When methyl cyanide (P21/c) (pressure: 3 GPa) is calculated with HSE06+D3(BJ) (remark: without LO-TO splitting), the highest zone-center phonon is 3184 cm⁻¹. As measured, C2H3N (P21/c) at ambient pressure has a highest zone-centre phonon of 3000 cm⁻¹ (81 K, infrared transmission).
We ran PET-OMat-S (machine-learned potential) on Ti5Cu3Ru2 (P3m1) (remark: without LO-TO splitting) and found that its highest zone-center phonon is 253 cm⁻¹.
When Cd5SSeTe3 (Cm) is calculated with PET-OMat-S (machine-learned potential) (remark: without LO-TO splitting), the highest zone-center phonon is 244 cm⁻¹.
When FeRu7 (Fm-3m) is calculated with MACE-MPA-0 (machine-learned potential) (remark: without LO-TO splitting), the highest zone-center phonon is 135 cm⁻¹.